[AM05+SOC] In₃P₂As in Imm2: calculated band gap = 0.18 eV
[r²SCAN+SOC] tetragonal CsO₂: density of states within about 0.2 eV of the Fermi level = 2.287 states/eV per atom, mean Fermi velocity = 0.922 10⁵ m/s
[PBEsol] LiCuS in P-6m2: shear modulus (Hill average) = 10.79 GPa, Young's modulus (Hill average) = 30.54 GPa, elastic constant C11 = 147.4 GPa, elastic constant C12 = 124.6 GPa, elastic constant C13 = 7.13 GPa, elastic constant C33 = 68.28 GPa
[LDA (VWN)] Ga₂AlBN₄ in P-42m: hole mass (harmonic mean over directions) = 0.605 m_e
[GFN1-xTB (tight binding)] Ge₃Si₆C in Cm (remark: without LO-TO splitting): top optical phonon = 467 cm-1
[HSE06] Au3TaTe4 in P-43m: calculated band gap = 1.82 eV
[PET-MAD-S 1.6 (machine-learned potential)] AgAuSn in R-3m: energy of formation = 0.02 eV/atom
[HSE06] Au₂In₂BiSb in P-4m2, +3% biaxial strain in (001), no Poisson relaxation (remark: without LO-TO splitting): top optical phonon = 114 cm-1
[GAM] Hf₃TeSe₅ in P31m: mean electron mass = 0.46 m_e
[LDA] SiSe2F5 in C2/m, +2.25% shear strain between [100] and [010]: density of states within about 0.2 eV of the Fermi level = 0.126 states/eV per atom
[Tersoff (force field)] wurtzite GaN, -2% biaxial strain parallel to (10-10): volume = 11.1 Å³/atom; vs experiment: unstrained GaN (P63mc): volume 11.52 Å³/atom (diffraction)
[PBEsol] SrO₂ in Cmcm: lowest optical phonon at the zone centre (negative if imaginary) = 100.7 cm⁻¹
[BEEF-vdW] HfS in I4₁md, -3% biaxial strain in (001), no Poisson relaxation: energy relative to the unstrained cell = 40.06 meV/atom, mean in-plane stress, positive in tension = -13.11 GPa
[vdW-DF-cx] PdAuIn₂ in P-3m1: density of states within about 0.2 eV of the Fermi level = 0.419 states/eV per atom, mean Fermi velocity = 9.261 10⁵ m/s
[r²SCANh] wurtzite AlN in P6₃mc, applied [0001]–[1-100] shear of +0.75%: calculated band gap = 5.71 eV; vs experiment: unstrained AlN (P63mc): band gap 6.1 eV
[PET-OMAD-S (machine-learned potential)] Nb in Fddd, -0.75% biaxial strain in the (010) plane (remark: without LO-TO splitting): top optical phonon = 206 cm-1
[HSE06] AgBiOSe in P4/nmm: calculated smallest direct gap = 1.320 eV
[r²SCAN+rVV10] InScGe2O7 in C2: volume = 12.6 Å³/atom
[PET-MAD-S 1.6 (machine-learned potential)] KCaP in P4/nmm: shear modulus (Hill average) = 13.16 GPa, Young's modulus (Hill average) = 33.86 GPa, elastic constant C11 = 56.36 GPa, elastic constant C12 = 2.70 GPa, elastic constant C13 = 19.51 GPa, elastic constant C33 = 42.10 GPa
[PET-OMat-S (machine-learned potential)] Ca₂Cu₂Ge₂C in C2/m: bulk modulus = 66 GPa
[PBEsol] BaPt₂Zn₃ in P6/mmm: lowest optical phonon at the zone centre (negative if imaginary) = 64.48 cm⁻¹, resistivity from phonons at 300 K (in the basal plane) = 27.97 μΩ cm, resistivity from phonons at 300 K (along c) = 10.41 μΩ cm, electron-phonon coupling constant λ = 0.454, electrons' mean free path at 300 K = 8.124 nm
[PET-MAD-S 1.6 (machine-learned potential)] SnSbSe in Pmn21: volume = 30.9 Å³/atom
[BEEF-vdW] GaAlN2 in P3m1, -1.2% biaxial strain in the (10-10) plane: energy relative to the unstrained cell = 3.952 meV/atom, mean in-plane stress, positive in tension = -4.735 GPa
[r2SCAN] TiOsTe in F-43m: calculated band gap = 0.87 eV
[mBEEF] BaAu₂AgZn₂ in P-3m1: calculated band gap = 0.00 eV
[r2SCAN] MoPd₃ in P6₃/mmc: lowest optical phonon at the zone centre (negative if imaginary) = 91.90 cm⁻¹
[HSE06] half-Heusler MgCuSb in F-43m, cell parameters taken from MgRhSb: lowest optical phonon at the zone centre (negative if imaginary) = 166.5 cm⁻¹
[r2SCAN] Na₂InGaH₄ in Amm2, uniaxially strained by +1.6% along [001]: lowest optical phonon at the zone centre (negative if imaginary) = -44.92 cm⁻¹
[vdW-DF-C09] W₂S₃Te in Pm: volume = 19.6 Å³/atom
[HSE12] Mo₂Si₃C₅ in R3m: calculated band gap = 0.00 eV
[LDA] SrTa₂Pt₂ in I4/mmm: energy of formation = -0.32 eV/atom
[MACE-MPA-0 (machine-learned potential)] YCuAg in C2/m: energy of formation = -0.29 eV/atom